Simulation summary

compound  symmetry  case  functional  remark  calculated electronic band gap [eV]  experimental value
MoW2O9  P-3m1  (0001) in-plane biaxial strain of -0.75%  HSE06@PBE  -  1.9  -
GeSi2O6  C222  under uniaxial strain of +1% in the [001] direction, other dimensions fixed  GLLB-SC  -  8.1  -
Si  C2/m  -  GW (G0W0@PBE)  -  0.7  Si (diamond, Fd-3m): band gap = 1.11 eV (298 K)
Li2F  P-3m1  -  PBEsol  -  0.0  -
Sr2BaO3  P-3m1  -1% strain applied along the [0001] axis  GW (G0W0@PBE)  -  4.2  -
Nb2WC3  P-3m1  (0001) in-plane biaxial strain of -2%  PBEsol  -  0.0  -
Hf2TiVO8  Cm  -2.25% uniaxial strain along [001]  r2SCAN  -  1.1  -
MnFe2Pt4Ni5  Pmm2  -  r2SCAN  -  0.0  -
AgIn  P3m1  +2.4% biaxial strain in the (0001) plane, other dimensions held  r2SCAN  -  0.0  -
Pt7Si4  Imm2  (100) in-plane biaxial strain of -0.5%  WC  -  0.0  -
Hf2SiGeO8  I-4  -  RPBE  -  4.8  -
AlGa2As3  I-4m2  -  GW (G0W0@PBE)  -  1.4  -
ordered MoS0.5Se1.5  P3m1  -  PBE  -  0.7  -
CuPt-type In0.5Ga0.5P  -  (0001) in-plane biaxial strain of +1.5%  WC  -  0.5  unstrained In0.5Ga0.5P (CuPt-ordered, R3m): band gap = 1.85 eV (298 K, ordered alloy, smallest gap observed)
AlBN2  P3m1  at 8 gigapascals  GW (G0W0@PBE)  -  5.5  -
CdCsIBr2  P4/mmm  -  HSE06  -  1.3  -
Al2Se2Te  -  two-dimensional crystal  HSE06  -  0.0  -
GaB4N5  R3m  (10-10) in-plane biaxial strain of +2%, no out-of-plane cell relaxation  r2SCAN+rVV10  -  2.6  -
PdCdSi  Fmmm  at 3 GPa  PBEsol  -  0.0  -
Al2InP3  I-4m2  with the lattice vectors of InAl2As3  HSE06@PBE  -  2.3  -
InB3P4  P-43m  -  PBE0  -  1.4  -
MoW2TiS8  Pmm2  -  PBE  -  0.0  -
MgBi  P-6m2  +2% biaxial strain in the (0001) plane  r2SCAN  doubtful: it relaxed to a cell whose proportions differ from the given one's by over 8%  0.0  -
LaMnAsBi  I4/mmm  -  PBEsol  -  0.0  -
ScBe5  P6/mmm  (0001) in-plane biaxial strain of -1%  LDA  -  0.0  -
Sc2O3  C2/m  -  PBEsol  -  3.8  Sc2O3 (Ia-3): band gap = 6.3 eV
PtWSe2Te2  P3m1  -  r2SCAN+D3(BJ)  -  0.0  -
MoSnS4  Cm  -  LDA  -  0.0  -
C40 MoSi2  -  +1.6% strain applied along the [1-100] axis  HSEsol  -  0.5  -
ordered Sb2Se1.5Te1.5  Pm  under uniaxial strain of -3% in the [100] direction, other dimensions fixed  PBEsol0  -  1.2  unstrained Sb2Se1.5Te1.5 (alloy): optical gap = 0.09 eV (optical properties)
marcasite-type RuSb2  Pnnm  +2.4% biaxial strain in the (001) plane  B3LYP  -  1.1  unstrained RuSb2 (Pnnm): band gap = 0.3 eV (powder, 300 K, thermal activation of conductivity)
Bi4SnTe7  P-3m1  -  PBE  -  0.3  -